Computed values

When orthorhombic SnCdSc (space group Cmcm) is calculated with DFT (PBEsol), the a-axis lattice constant is 4.819 Å, the lattice constant b is 8.388 Å, the c-axis lattice parameter is 6.447 Å, the density is 7.036 g/cc, the mean nearest-neighbour distance is 2.931 Å and the mean interatomic distance between cadmium and its 3 nearest neighbouring atoms is 2.789 Å.
We ran r2SCAN meta-GGA on tetragonal Ni2YbSi2 (space group I4/mmm) (remark: doubtful) and found that its a-axis lattice constant is 3.917 Å and its c-axis lattice parameter is 9.557 Å.
We ran r2SCAN meta-GGA on rhombohedral ordered In0.25Ga0.5Al0.25 (space group R-3m) and found that its a-axis lattice constant is 3.087 Å, its c-axis lattice parameter is 28.59 Å, its density is 5.939 g/cc and its mean nearest-neighbour distance is 2.858 Å.
When monoclinic PbZr2GeS6Se2 (space group Cm) (at a pressure of 6 GPa) is calculated with r2SCAN+D3(BJ), the a-axis lattice constant is 12.92 Å, the lattice constant b is 3.619 Å, the c-axis lattice parameter is 10.52 Å, the density is 5.487 g/cc, the mean nearest-neighbour distance is 2.364 Å and the minimum distance from Ge to its nearest neighbors is 2.334 Å.
We ran r2SCAN meta-GGA on trigonal ZnCdMg4O6 (space group P-3m1) and found that its a-axis lattice constant is 3.033 Å, its c-axis lattice parameter is 15.02 Å, its density is 5.148 g/cc and its mean nearest-neighbour distance is 2.128 Å.
We ran r2SCAN meta-GGA on trigonal ordered In0.25Al0.75N (space group P3m1) (at a pressure of 8 GPa) and found that its a-axis lattice constant is 3.160 Å, its c-axis lattice parameter is 10.34 Å, its density is 4.678 g/cc, its mean nearest-neighbour distance is 1.886 Å, its minimum distance from N to its nearest neighbors is 1.843 Å and its largest N–ligand distance in the first coordination shell is 2.047 Å.
We ran r2SCAN meta-GGA on cubic InSc2Mg (space group Fm-3m) and found that its a-axis lattice constant is 7.096 Å, its density is 4.258 g/cc and its mean nearest-neighbour distance is 3.073 Å.
When tetragonal ZnRh5 (space group P4/mmm) is calculated with r2SCAN meta-GGA, the a-axis lattice constant is 2.707 Å, the c-axis lattice parameter is 11.17 Å, the density is 11.77 g/cc, the mean nearest-neighbour distance is 2.662 Å and the mean interatomic distance between zinc and its 12 nearest neighbouring atoms is 2.668 Å.
When epsilon-InSe (space group P-6m2) (-3% uniaxial strain along [0001]) is calculated with HSE06+D3, the a-axis lattice constant is 4.042 Å, the c-axis lattice parameter is 16.61 Å, the density is 5.478 g/cc, the mean nearest-neighbour distance is 2.639 Å, the minimum distance from Se to its nearest neighbors is 2.639 Å and the largest Se–ligand distance in the first coordination shell is 2.639 Å. When unstrained InSe (P-6m2) is measured, a = 4.005, c = 16.64 Å (X-ray diffraction). When unstrained InSe (phase not stated) is measured, the density is 5.56 g/cm³.
We ran r2SCAN meta-GGA on trigonal MgLiNaS2 (space group P3m1) and found that its a-axis lattice constant is 4.049 Å, its c-axis lattice parameter is 6.807 Å, its density is 2.033 g/cc and its mean nearest-neighbour distance is 2.501 Å.
We ran r2SCAN meta-GGA on tetragonal ordered Mg0.5Cd0.25Zn0.25Te (space group P-4m2) ((110) in-plane biaxial strain of +3%) and found that its a-axis lattice constant is 4.501 Å, its c-axis lattice parameter is 13.23 Å, its density is 4.575 g/cc, its mean nearest-neighbour distance is 2.774 Å, its minimum distance from Mg to its nearest neighbors is 2.807 Å and its largest Mg–ligand distance in the first coordination shell is 2.815 Å.
We ran r2SCAN meta-GGA on rhombohedral AgLi4Br5 (space group R3m) and found that its a-axis lattice constant is 4.181 Å, its c-axis lattice parameter is 51.69 Å, its density is 3.407 g/cc and its mean nearest-neighbour distance is 2.542 Å.
When rhombohedral ZnRh3La2 (space group R-3m) is calculated with r2SCAN meta-GGA, the a-axis lattice constant is 5.735 Å, the c-axis lattice parameter is 11.95 Å, the density is 9.540 g/cc and the mean nearest-neighbour distance is 2.691 Å.
We ran r2SCAN meta-GGA on Cd5Hg3S8 (space group P3m1) and found that its a-axis lattice constant is 4.176 Å, its c-axis lattice parameter is 27.16 Å, its density is 5.748 g/cc and its mean nearest-neighbour distance is 2.551 Å.
We ran r2SCAN meta-GGA on cubic TiYF6 (space group Fm-3m) and found that its a-axis lattice constant is 8.278 Å, its density is 2.936 g/cc and its mean nearest-neighbour distance is 1.991 Å.
We ran r2SCAN meta-GGA on cubic PbCaF6 (space group Fm-3m) (at a pressure of 8 GPa) and found that its a-axis lattice constant is 8.323 Å, its density is 4.162 g/cc, its mean nearest-neighbour distance is 2.039 Å, its minimum distance from F to its nearest neighbors is 2.025 Å, its largest F–ligand distance in the first coordination shell is 2.137 Å and its relative volume change is -10.04 %. In the lab, PbCaF6 (Fm-3m) at ambient pressure shows a = 8.476 Å (diffraction).